At the SevenNet-0 (machine-learned potential) level, CoAu7 [I4/mmm] (remark: doubtful) shows a volume of 17.4 Å³ per atom.
At the r2SCAN meta-GGA level, Ag2Ga2SSe3 [P1] (P1 order with 58% unlike pairs) shows a volume of 24.1 Å³ per atom.
According to HSE06 hybrid DFT, BaVAsO₆ [No. 163] has a volume of 13.7 Å³ per atom.
According to r2SCAN meta-GGA, Zn₄SSe₃ [No. 31] has a volume of 21.9 Å³ per atom.
At the GGA-PBEsol level, Sb2Ga3As5 [Imm2] shows a volume of 26.5 Å³ per atom.
According to SCAN, rock salt zirconium monocarbide [No. 225] has a volume of 13.0 Å³ per atom. Measurements on it find a volume of 12.98 Å³/atom (298 K, diffraction).
At the GGA-PBEsol level, Zn₂Pb₂GeO₈ [No. 12] shows a volume of 13.3 Å³ per atom.
According to GGA-PBEsol, Co3GaAl2In [C2/m] (-1.5% biaxial strain in the (001) plane) has a volume of 13.5 Å³ per atom.
At the r2SCAN meta-GGA level, Ti₃Ru₂Ir [No. 139] (56% unlike-species pairs, I4/mmm ordering) shows a volume of 14.6 Å³ per atom.
According to r2SCAN+D3(BJ), Nb₂S₉ [No. 15] has a volume of 22.3 Å³ per atom.
According to EAM (force field), Pd₃Pt₉Al₄ [No. 38] (remark: doubtful) has a volume of 14.9 Å³ per atom.
At the HSE06+D3 level, CFN [Imm2] (remark: doubtful: two programs disagree under rVV10) shows a volume of 17.0 Å³ per atom.
At the HSE06 hybrid DFT level, Mg₂PbHg₄Se₇ [No. 160] shows a volume of 29.9 Å³ per atom.
At the GGA-PBEsol level, Ti2Mo2C3N [R-3m] shows a volume of 9.9 Å³ per atom.
According to r2SCAN meta-GGA, Mg₂CdHg₂Te₅ [No. 22] has a volume of 34.7 Å³ per atom.
At the GGA-PBEsol level, PtPdSb4 [Imma] shows a volume of 23.3 Å³ per atom.
At the GGA-PBEsol level, PdSn₃Bi₃ [No. 107] shows a volume of 25.8 Å³ per atom.
According to GGA-PBEsol, Mg₃HfSe₂Br₆ [No. 14] has a volume of 27.8 Å³ per atom.
At the GGA-PBEsol level, Cr₄CoRh [No. 216] shows a volume of 11.5 Å³ per atom.
According to r2SCAN meta-GGA, HfZrNbSb [No. 139] has a volume of 20.9 Å³ per atom.
At the r2SCAN+D3(BJ) level, TiAsS₄ [No. 10] shows a volume of 19.8 Å³ per atom.
According to r2SCAN meta-GGA, calcium fluoride (CaF₂) [No. 194] has a volume of 12.0 Å³ per atom. Experimentally, CaF2 (Fm-3m) has a volume of 13.50 Å³/atom (100 K, diffraction).
According to HSE06 hybrid DFT, ScRhGa [No. 62] has a volume of 17.0 Å³ per atom.
According to EAM (force field), NiAgCuAl [Pmmm] (+2% biaxial strain in the (001) plane) (remark: doubtful: it relaxed to a cell whose proportions differ from the given one's by over 8%) has a volume of 14.7 Å³ per atom.
At the GGA-PBEsol level, Nb₂CoNiSi₂ [No. 166] shows a volume of 15.1 Å³ per atom.
At the GGA-PBEsol level, Ba₂ScBiPb₂O₉ [No. 65] shows a volume of 14.8 Å³ per atom.
At the AM05+U level, hafnia (HfO₂) [No. 152] shows a volume of 24.4 Å³ per atom. In experiments on HfO2 (P21/c), the volume is 11.53 Å³/atom (diffraction).
According to r2SCAN meta-GGA, CeN [Fm-3m] (+0.5% biaxial strain in the (111) plane) has a volume of 16.1 Å³ per atom. Experiment gives unstrained CeN (Fm-3m) a volume of 15.73 Å³/atom (diffraction).
According to r2SCAN+SOC, SrPt₂SbGe [No. 129] has a volume of 21.5 Å³ per atom.
According to GGA-PBEsol, Rb2K2AgAuP2 [Pm] has a volume of 28.8 Å³ per atom.
According to BEEF-vdW, Ba₂OSe [No. 129] has a volume of 30.6 Å³ per atom.
At the GGA-PBEsol level, CaLa2Zn6 [P6/mmm] (-0.75% uniaxial strain along [0001]) shows a volume of 21.4 Å³ per atom.